Computed values

* Li9BaPd3 (C2/m): r²SCAN total magnetic moment per atom 0.00 μB/atom
* Cu₂MgGeTe₄ (I4̄2m): HSEsol total magnetic moment per atom 0.00 μB/atom
* Hf3SnO8 (P-1): r²SCAN hole self-trapping energy 0.61 eV, hole polaron level above the VBM 1.61 eV, O-centered hole polaron level depth 1.61 eV
* Te₂SeO₇ (120) surface (Pmn2₁): r2SCAN+rVV10 surface energy γ 0.44 J m⁻²
* dithallium tritelluride (Tl₂Te₃) (C2/c): r²SCAN mean atomic volume 34.8 A^3/atom [experimental value: Tl2Te3 (Cc): volume 32.91 Å³/atom (diffraction)]
* hexagonal lanthanum oxide: r²SCAN (remark: without LO-TO splitting) top zone-centre optical mode 441 cm-1 [experimental value: highest zone-centre phonon 408 cm⁻¹ (single crystal, Raman spectroscopy)]
* Fe8Co (I4/mmm): r2SCAN+rVV10 crystallographic density D_x 8.09 g/cm^3, decomposition energy (negative if stable) 2 meV atom⁻¹, cohesive energy E_c 4.99 eV atom⁻¹, electronic density of states at the Fermi level N(E_F) 0.69 per eV per atom
* Sc₄Co₃Ru (Im3̄m): r²SCAN formation energy -0.35 eV atom⁻¹